Calculated properties

We ran PBEsol+SOC on CrAl in Pnma and found that its theoretical band gap is 0.0 eV.
We ran SOGGA on the (110) surface of Ag4Cu in P4/mmm (8.1 Å film) (remark: doubtful) and found that its DOS near EF (about ±0.2 eV) is 0.284 states/eV per atom.
We ran HSE06 on tetragonal Zr₄CuP in P4/mcc, #124 and found that its DOS near EF (about ±0.4 eV) is 0.679 states/eV per atom.
We ran HSE06 on an antimony-for-phosphorus substitution (next to 1 Al, 2 Ga and 1 In) in tetragonal ordered In₀.₁₂₅Ga₀.₅Al₀.₃₇₅P in P-42m, #111 (1 in 16) and found that its theoretical largest energy gap near the Fermi level is 1.840 eV and its theoretical E_gap (HOMO-LUMO) is 1.840 eV.
Measurements on La2CuO4 (Cmce) find a = 5.372, b = 13.188, c = 5.42 Å (powder X-ray diffraction, on the paper's own axes). We ran r2SCAN on LTO lanthanum cuprate and found that its lattice parameter a is 5.314 angstrom, its lattice parameter b is 13.16 angstrom and its unit-cell edge length c is 5.451 angstrom.
We ran HSE06 on a (0 1 0)-oriented surface of orthorhombic YWB₄ in Pbam, #55 (17.4 Å film) (remark: doubtful) and found that its vacuum work function is 4.3 eV.
When a sheet of hexagonal ordered In₀.₅Ga₀.₅S in P6₃mc, #186 (2 layers) is calculated with PBEsol+D3(BJ) (remark: doubtful), the E_vac − E_VBM is 6.4 eV.
We ran PBEsol on a silicon-for-aluminum substitution (next to 6 Al, 2 Mo, 2 Rh and 2 W) in tetragonal WMoRhAl₅ in P4/mmm, #123 (1 in 20) and found that its substitution energy is -0.1 eV.
We ran r2SCAN on a silicon-for-gallium substitution (11-fold site) in hexagonal Mg₇Ga₄ in P-6m2, #187 (1 in 12) and found that its substitution energy is 0.3 eV.
When a neutral Si vacancy in LaAu2GaSi in P4/nmm (40-atom cell) is calculated with r2SCAN, the DOS near EF (about ±0.4 eV) is 0.393 states/eV per atom.
When a (11-20)-oriented surface of trigonal La₃BiS₂ in P-3m1, #164 (4.3 Å film) is calculated with LDA (VWN) (remark: doubtful: it includes the strain energy of another functional's geometry), the specific surface energy is 1.0 J m⁻².
When rhombohedral ordered Cs₀.₈K₀.₂H in R-3m, #166 is calculated with GAM (remark: doubtful), the reciprocal of the direction-averaged inverse hole effective mass is 0.789 mₑ.
When a (11-20)-oriented surface of rhombohedral ordered Cd₀.₄Hg₀.₆S₀.₄Te₀.₆ in R3m, #160 (4.4 Å film) is calculated with r2SCAN, the CBM depth below vacuum is 3.7 eV.
We ran PBEsol on the (010) surface of Pd4Cu3In2 in C2/m (4.0 Å film) and found that its vacuum work function is 4.8 eV.
When the neutral lanthanum vacancy in hexagonal La₃VAlS₇ in P6₃, #173 (24-atom cell, from the pure elements) is calculated with PBEsol (remark: not the ground state), the defect formation energy is 6.1 eV.
When neutral antisite yttrium on the bismuth sublattice in tetragonal YBiO₂F₂ in P-4m2, #115 (24-atom cell, from the pure elements) is calculated with HSE06 (remark: doubtful: it includes the strain energy of another functional's geometry), the defect formation energy is -7.0 eV.